| Compound | Space group | Case | Theory | Remark | Result | experimental value |
|---|---|---|---|---|---|---|
| ferric arsenate | P3₁21 | - | r²SCAN+U | - | cell volume per atom 14.7 Å^3/atom | FeAsO4 (P21/c): volume 12.36 Å³/atom (diffraction) |
| CoPdSi | F4̄3m | - | DFT-PBEsol | - | calculated VBM–CBM gap 0.00 eV | - |
| RbPbF3 | Pnma | - | DFT-HSE06 | - | net magnetic moment μ 0.00 μ_B/atom | - |
| Cs₂Ba₂₅Ti₂O₂₈ | P4mm | compare: mixture | RPBE against the same mixture relaxed again | - | RPBE reaction energy for formation from the competing phases 38 meV/atom | - |
| KAg₃Ge₄Si₃S₁₂ | P4̄3n | neutral missing Ge atom, Ge-rich conditions | r²SCAN+rVV10 | - | defect formation energy 2.54 eV | - |
| Zn3P2S8 | P-4n2 | (210) surface | DFT-r2SCAN | may be polar | specific surface energy 0.42 J/m^2 | - |
| Ti₉In₃O₂ | C2/m | - | DFT-r2SCAN | - | site magnetic moment (max.) 0.71 Bohr magnetons; μ_0M_s 0.00 T; Fermi-level spin polarization magnitude 0.00 % | - |
| LiBeSnPN4 | I-4 | interstitial H | r²SCAN, against HSE06's band edges | - | donor transition level below the conduction band minimum 0.66 eV; EA − EV 3.40 eV; trap depth of the deepest defect level, relative to the nearest band edge 0.66 eV; H⁺ interstitial formation energy at the top of the valence band (chemical potential from H₂ gas) -0.83 eV | - |
| Sb2O5 | Pnma | - | DFT-r2SCAN | - | cell volume per atom 11.7 Å^3/atom | Sb2O5 (C2/c): volume 11.37 Å³/atom (diffraction) |
| lutetium monosilicide | Pnma | - | DFT-r2SCAN | - | G 78 GPa; E-modulus 185 GPa | - |
| Li2Mg8InGaO12 | C2/m | - | r²SCAN+rVV10 | - | G 124 GPa; E-modulus 298 GPa | - |
| CsZr₃Te₂ | P4/nmm | - | rev-vdW-DF2 | - | formation energy from the elements -0.70 eV per atom | - |
| Cd₅(SH)S₄Cl(001) surface | Pm | - | HSE06, as a correction to r²SCAN+rVV10 | from the mean of two unlike faces | HSE06 depth of the valence band maximum below the vacuum level 7.13 eV; EA (HSE06, most stable surface) 4.66 eV | - |
| PtBe | R3̄m | - | DFT-r2SCAN | - | formation energy from the elements -0.45 eV per atom | - |
| Ba₁₂PbZn₁₂ZrS₂₈ | I4/m | - | HSEsol | - | calculated min. direct gap 1.67 eV; calculated band gap with SOC 1.62 eV; ρ 4.67 g/cm³; energy relative to the most stable decomposition products 33 meV/atom | - |
| Fe3TiN4 | R-3m | (01-15) surface | DFT-r2SCAN | - | specific surface energy 0.96 J/m^2 | - |
| LiSr₃AlAs₂Se₂(112) surface | P2/m | - | r²SCAN+rVV10 | - | ionization energy 4.06 eV | - |
| K₁₈Ni₁₀Sn₁₁O₄₀ | P1 | - | r²SCAN+U | - | energy relative to the most stable decomposition products 20 meV/atom | - |
| TaNi₁₂CuZn₂(111) surface | I4/mmm | - | RPBE | - | RPBE-calculated nitrogen adsorption energy ΔE_N* -0.39 eV | - |
| Hf2CI2 | P21/m | (10-1) surface | r²SCAN+rVV10 | - | electron work function 3.99 eV | - |
| Hg₄P₂Se₃ | P222₁ | - | DFT-HSE06 | - | calculated VBM–CBM gap 1.13 eV | - |
| Tl4TiO4 | I-4 | - | r²SCAN+rVV10 | - | formation energy from the elements -1.59 eV per atom | - |
| La3IrO7 | Cmcm | - | DFT-r2SCAN | - | cell volume per atom 14.5 Å^3/atom | - |
| TlAc₃O₆ | R3̄ | - | DFT-r2SCAN | - | formation energy from the elements -2.88 eV per atom | - |
| LiVMoO6 | Cm | - | DFT-r2SCAN | - | formation energy from the elements -2.32 eV per atom | - |
| Mn₂Si | P4/nmm | - | DFT-r2SCAN | - | net magnetic moment μ 0.00 μ_B/atom | - |
| Li₄CoFe₃O₈ | Pmma | ion: Li, by: vacancy, directions: 1 | a search for hops corrected in HSE06 (with a learned potential, which alone relaxed some or all structures) | - | HSE06 hybrid-functional diffusion barrier of lithium vacancies along the easiest route 0.13 eV | - |
| Al₂(CO₃)₃(101̄1) surface | P6₃/m | - | r²SCAN+rVV10 | - | semilocal ionisation potential IP = E_vac − EV 8.04 eV; depth of the conduction band minimum below the vacuum level in semilocal DFT 2.11 eV | - |
| In₂SnBi | P4mm | - | r²SCAN+rVV10 | - | cell volume per atom 27.7 Å^3/atom | - |
| In₃O₄(111) surface | Fd3̄m | - | DFT-r2SCAN | - | Ead (intact H₂, r2SCAN) -0.12 eV | - |
| ReFeP | Pnma | - | DFT-r2SCAN | - | net magnetic moment μ 0.00 μ_B/atom | - |
| Nb₂Ag₂Hg₇Pb₅S₄ | P3m1 | - | DFT-PBEsol | - | ρ 10.90 g/cm³; density of states at the Fermi level 0.33 per eV per atom | - |